## L-Mg₂NF, under biaxial strain of -1% in the (110) plane
PET-OMat-S (machine-learned potential) results
average volume per atom: 11 Å^3/atom
experiment: unstrained Mg2NF (I41/amd): volume = 11.00 Å³/atom (diffraction)

## AgGaTe2 [I-42d], +3% biaxial strain in the (110) plane
PBEsol results
average volume per atom: 31 Å^3/atom
experiment: unstrained AgGaTe2 (I-42d): volume = 29.51 Å³/atom (diffraction)

## HfNbNi [P4/nmm]
r2SCAN results
average volume per atom: 17 Å^3/atom

## chalcopyrite AgAlS₂
LDA results
average volume per atom: 20 Å^3/atom
experiment: volume = 20.80 Å³/atom (diffraction)

## MnFeGa₂ [P4/mmm]
HSE06 results
remark: doubtful
average volume per atom: 14 Å^3/atom

## Ag2TlBiI4Br2 [P1]
r2SCAN results
average volume per atom: 39 Å^3/atom

## ordered GaP₀.₂₅As₀.₇₅ [Pmm2]
r2SCAN+D3(BJ) results
average volume per atom: 22 Å^3/atom

## Hg₇Se₃Te₄ [R3m]
Stillinger-Weber (force field) results
average volume per atom: 31 Å^3/atom

## HgCPN [P21/m]
optPBE-vdW results
average volume per atom: 22 Å^3/atom

## B3 ZnO
r2SCAN results
average volume per atom: 12 Å^3/atom
experiment: ZnO (P63mc): volume = 11.90 Å³/atom (293 K, diffraction)

## RuPt3 [Pmmm]
r2SCAN results
average volume per atom: 15 Å^3/atom

## BeGaAlSe4 [I-4], +1.6% biaxial strain in the (001) plane
r2SCAN results
average volume per atom: 23 Å^3/atom